Calculated properties

| Compound | Symmetry | Case | Theory | Remark | Volume [Å³ per atom] | experiment |
|---|---|---|---|---|---|---|
| orthorhombic Ti2Nb2CoAl7 | Imm2, No. 44 | - | PET-OMat-S (machine-learned potential) | - | 16 | - |
| trigonal InAl2NP2 | P3m1, No. 156 | - | PET-OMat-S (machine-learned potential) | - | 19 | - |
| orthorhombic dicobalt germanide | Pnma, No. 62 | spins ferromagnetic | r2SCAN | doubtful | 11 | - |
| cubic PbTi2GeO6 | Fm-3m, No. 225 | at 8 GPa | r2SCAN | - | 11 | - |
| InAlWSe6 | P-31c | - | mBEEF | - | 24 | - |
| orthorhombic HfZr6In | Amm2, No. 38 | +1.6% uniaxial strain along [001] | HSE06 | - | 23 | - |
| rhombohedral PbHg2MgTe4 | R3m, No. 160 | - | LDA | - | 36 | - |
| InGaSe2 | P4/mmm | - | PET-OMat-S (machine-learned potential) | - | 24 | - |
| PdNiCuSn | Pmmm | - | MACE-MPA-0 (machine-learned potential) | - | 15 | - |
| D019 Fe3Ge | P63/mmc | - | LDA | - | 11 | volume = 12.21 Å³/atom (diffraction) |
| tetragonal MgAg2Sn | P4/mmm, No. 123 | - | PET-OMAD-S (machine-learned potential) | - | 19 | - |
| monoclinic NiPtIn3 | P2/m, No. 10 | - | PET-OMat-S (machine-learned potential) | - | 20 | - |